We ran r²SCAN on Mg₆SnO₈ in Fm3̄m and found that its volume is 10.4 Å3/atom. When rock-salt ZrC in Fm3̄m (biaxially strained by -1.5% in the (110) plane) is calculated with HSE, the average DOS within approximately ±0.2 eV of the Fermi level is 0.105 states/eV per atom, the ΔE vs. the undeformed cell is 10.12 meV/atom and the mean in-plane normal stress in the tension-positive convention is -8.489 GPa. Experimentally, SnTe (Fm-3m) has a volume of 31.11 Å³/atom (diffraction). When SnTe in P6₃/mmc is calculated with PET-OMat-S (machine-learned potential), the volume is 33.5 Å3/atom. When VWN in P31m is calculated with GGA-PBEsol, the stiffness matrix element C33 is 445.7 GPa, the stiffness matrix element C44 is 182.6 GPa, the isotropic Poisson ratio (VRH) is 0.288, the isotropic aggregate V_P is 6.570 km s⁻¹, the S-wave velocity of the polycrystalline material is 3.583 km s⁻¹ and the θ_D^el is 532.2 K. When Ta₁₀CoIr in C2/m is calculated with PET-OMat-S (machine-learned potential), the isotropic shear modulus μ (Hill approximation) is 72.08 GPa, the E_Hill is 193.7 GPa, the largest normal-mode wavenumber at the simulation cell's Brillouin-zone center is 187.5 cm⁻¹, the alloy formation enthalpy from the Cmmm parent compounds Ta₅Ir and Ta₅Co is 1.149 meV/atom, the isotropic Poisson ratio (VRH) is 0.344 and the isotropic aggregate V_P is 4.274 km s⁻¹. When In₂AlBAs₄ in Amm2 (2 GPa) is calculated with r²SCAN (remark: without LO-TO splitting), the ω_max(Γ) is 538 cm⁻¹. When Zn₄RhNi in I4/mmm is calculated with GGA-PBEsol, the incompressibility is 120 GPa. When Lu₃InC₂F₄ in Cm is calculated with r2SCAN+D3(BJ), the average electron effective mass is 0.51 m_0. When Co₄NiAu in P4/mmm is calculated with GGA-PBEsol, the magnetic moment per atom is 1.21 μ_B/atom. Experiment gives GeO2 (rutile, P42/mnm) a band gap of 4.68 eV. When GeO₂ in P1 is calculated with DSH, the calculated lowest direct bandgap is 8.778 eV. In experiments on unstrained SrC2 (I4/mmm), the volume is 19.09 Å³/atom (diffraction). When SrC₂-I (biaxially strained by +0.5% in the (100) plane) is calculated with GGA-PBEsol, the volume is 18.7 Å3/atom. When Ba₃CaP₄As₄ in Cm is calculated with HSE (remark: doubtful: it includes the strain energy of another functional's geometry), the formation energy is -0.77 eV/atom. When CoRh₃Sn₈ in P422 is calculated with HSE, the calculated bandgap energy is 0.00 eV. We ran GGA-PBEsol on CaGa₂Sb₂O₇ in R32 and found that its formation energy is -1.86 eV/atom. When Rh2ZnGe in P4/mmm is calculated with r²SCAN, the average DOS within approximately ±0.2 eV of the Fermi level is 0.363 states/eV per atom and the Fermi-surface average of v_F is 4.738 10⁵ m/s. When FeRu₃Ga₁₂ in Amm2 is calculated with PET-OMat-S+D3(BJ) (machine-learned potential), the volume is 17.1 Å3/atom. We ran HISS on Mg3Cd2ZnSe6 in P3m1 (on the lattice of Mg3Cd2ZnS6) and found that its calculated lowest direct bandgap is 2.860 eV. When Zn₄GaSi in Pmmm is calculated with HSE (remark: doubtful: it includes the strain energy of another functional's geometry), the formation energy is 0.18 eV/atom. When HfMoGe₄ in C2/m is calculated with r²SCAN, the formation energy is -0.18 eV/atom. When Fe₃GaSi₂ in P6/mmm (biaxially strained by -0.8% in the (0001) plane) is calculated with PBEsol+DMFT, the max. long-lived d moment (PM state) is 1.041 μB, the largest unscreened (instantaneous) d-shell local moment is 1.918 μB and the quasiparticle mass renormalisation is 2.669. We ran GGA-PBEsol on PbCdSSe in P63mc (on the lattice of HgCdSSe) and found that its lowest q = 0 optical phonon frequency ν_opt (minus sign if imaginary) is -35.51 cm⁻¹. We ran PBEsol+DMFT on Zr₂TiFe₃ in R3̄m and found that its max. long-lived d moment (PM state) is 0.869 μB, its largest unscreened (instantaneous) d-shell local moment is 2.007 μB and its quasiparticle mass renormalisation is 2.035. We ran HSE on Cs₂Ga₂BrCl₅ in P1 (biaxially strained by -1% in the (001) plane) and found that its calculated bandgap energy is 4.80 eV. We ran PBE0 on Ga3Al5As4P4 in R3m and found that its calculated bandgap energy is 2.39 eV. When La₂PtGe₃ in Imm2 (lattice parameters set to La₂PtSi₃ values) is calculated with DFT-LDA, the average DOS within approximately ±0.2 eV of the Fermi level is 0.463 states/eV per atom. When C15 NbCr2 in Fd-3m is calculated with SCAN, the calculated bandgap energy is 0.00 eV. When CoCN₂ in P6₃/mmc (biaxially strained by -3% in the (0001) plane) is calculated with PBEsol+DMFT, the max. long-lived d moment (PM state) is 0.308 μB, the largest unscreened (instantaneous) d-shell local moment is 1.335 μB and the quasiparticle mass renormalisation is 1.620. We ran HSE on PdIn in P6₃/mmc and found that its volume is 20.3 Å3/atom. When CsTlIn₂Br₄ in P2/m (lattice parameters set to CsTlIn₂I₄ values) is calculated with GGA-PBEsol, the lowest q = 0 optical phonon frequency ν_opt (minus sign if imaginary) is -52.22 cm⁻¹, the mean electronic dielectric constant ε_∞ is 4.039 and the directionally averaged long-wavelength refractive index is 2.010. We ran PET-OMat-S (machine-learned potential) on MgNb₂Rh₃ in P4/mmm and found that its formation energy is -0.44 eV/atom. We ran r2SCAN+D4 on K₅H₄Cl in Immm (lattice parameters set to Rb₅H₄Cl values) and found that its calculated bandgap energy is 3.86 eV. When CaHgSe₂ in R3̄m is calculated with MGGAC, the average electron effective mass is 0.36 m_0.